DFT results

BeAlF5 (I-4) by r²SCAN => volume 10 Å³ per atom
LiLuMgSe3 (R3m) by r2SCAN+rVV10 => volume 25 Å³ per atom
Sc2Mn3Be (Pmma) by r²SCAN => volume 16 Å³ per atom
GdCmO3 (P3m1) by r²SCAN => volume 15 Å³ per atom
KIr4O8 (F-43m) by PBEsol => volume 14 Å³ per atom [experimental value: KIr4O8 (I4/m): volume = 12.23 Å³/atom (110 K, diffraction)]
Cu4B12S7 (F4_132) by r2SCANh => volume 13 Å³ per atom
CsFeCr4Se8 (C2/m) by r²SCAN => volume 22 Å³ per atom
platinum(II) bromide (C2/m) by HSE06+D3 => volume 27 Å³ per atom
RhSCl (R3m) by r2SCAN+rVV10 => volume 19 Å³ per atom
OsInGa2 (Pc) by r²SCAN => volume 19 Å³ per atom
CoVMoO6 (P42nm) by r2SCAN+rVV10 => volume 10 Å³ per atom
SrGe3Br6 (P3m1) by r2SCAN+rVV10 => volume 32 Å³ per atom
NiHfTe (P4/nmm) by PBE => volume 21 Å³ per atom
Cs16Lu5Al11O32 (P1) by HSE06 => volume 19 Å³ per atom
tungsten trifluoride (P6_3/mcm) by r2SCAN+rVV10 => volume 14 Å³ per atom
LiCuMnSe2 (P2/m) by r²SCAN => volume 19 Å³ per atom
RbGdO2 (R-3m) by HSE06 => volume 18 Å³ per atom [experimental value: volume = 17.79 Å³/atom (diffraction)]
Ta14Re2PdSe2 (I4/mmm), no spin by r2SCAN+rVV10 => volume 18 Å³ per atom
cubic lead hafnate (Pm-3m) by PBE => volume 14 Å³ per atom [experimental value: PbHfO3 (Pbam): volume = 14.10 Å³/atom (100 K, diffraction)]
ScFe2Ge2 (Pbcm) by r²SCAN => volume 14 Å³ per atom
EuMgPtSn (F-43m) by PBE => volume 22 Å³ per atom
Cs2NaAu3As2 (R-3m) by r2SCAN+rVV10 => volume 29 Å³ per atom
T′-neodymium cuprate by r²SCAN => volume 14 Å³ per atom [experimental value: volume = 13.53 Å³/atom (diffraction)]
palladium diselenide (C2/m) by r2SCAN+rVV10 => volume 23 Å³ per atom [experimental value: PdSe2 (Pbca): volume = 21.20 Å³/atom (diffraction)]